{"compound": "Ti8O13", "space_group": "R-3", "method": "r2SCANh", "calculated direct band gap [eV]": 0.79, "calculated density [g/cm3]": 4.11, "energy above the lowest-energy combination of other phases [meV per atom]": 61}
{"compound": "NaInGeSe4", "space_group": "I-4", "method": "HSE06", "calculated direct band gap [eV]": 2.68}
{"compound": "Ba2VCl6", "space_group": "P21/c", "method": "HSE06", "calculated direct band gap [eV]": 4.38}
{"compound": "AcSb", "space_group": "Fm-3m", "method": "HSE06", "calculated direct band gap [eV]": 0.63}
{"compound": "Ca3Ga2N4", "space_group": "C2/c", "method": "HSE06", "calculated direct band gap [eV]": 3.18, "calculated energy gap including spin-orbit interaction [eV]": 3.18, "calculated density [g/cm3]": 4.27, "energy above the lowest-energy combination of other phases [meV per atom]": -38, "expt.": "density = 4.211 g/cm³ (α, monoclinic, X-ray density)"}
{"compound": "AlGeP", "space_group": "P3m1", "method": "r2SCAN", "calculated direct band gap [eV]": 1.44}
{"compound": "Ba4CaCu2O6(CO3)", "space_group": "Pmm2", "method": "r2SCAN+U+rVV10", "calculated direct band gap [eV]": 1.05}
{"compound": "BaIn2Te4", "space_group": "Cccm", "method": "HSE06", "calculated direct band gap [eV]": 1.90, "calculated density [g/cm3]": 5.37, "energy above the lowest-energy combination of other phases [meV per atom]": -55}
{"compound": "Cu2HgSiS4", "space_group": "I-42m", "method": "HSE06", "calculated direct band gap [eV]": 1.65, "calculated density [g/cm3]": 5.15, "energy above the lowest-energy combination of other phases [meV per atom]": -29, "expt.": "Cu2HgSiS4 (orthorhombic, Pmn21): density = 5.2271 g/cm³ (X-ray density)"}
{"compound": "BaTa2O6", "space_group": "Pbam", "method": "r2SCAN", "calculated direct band gap [eV]": 4.08, "expt.": "BaTa2O6 (tetragonal, P4/mbm): band gap = 3.8 eV"}
{"compound": "RbIn3S5", "space_group": "P2/m", "method": "HSE06", "calculated direct band gap [eV]": 2.11}
{"compound": "alpha-V2O5", "method": "HSE06", "calculated direct band gap [eV]": 3.74, "expt.": "smallest direct gap = 2.3 eV (powder, diffuse reflectance)"}
{"compound": "Ag2CdSiSe2S2", "space_group": "C2", "method": "HSE06", "calculated direct band gap [eV]": 1.85}
{"compound": "AlSiSe3", "space_group": "R-3", "method": "r2SCAN", "calculated direct band gap [eV]": 2.68}
{"compound": "Ag2CdO4", "space_group": "I41/a", "method": "r2SCAN+U", "calculated direct band gap [eV]": 1.13}
{"compound": "IrTe6Cl3", "space_group": "R-3c", "method": "HSE06+D3", "calculated direct band gap [eV]": 1.99, "calculated density [g/cm3]": 6.46, "energy above the lowest-energy combination of other phases [meV per atom]": -4}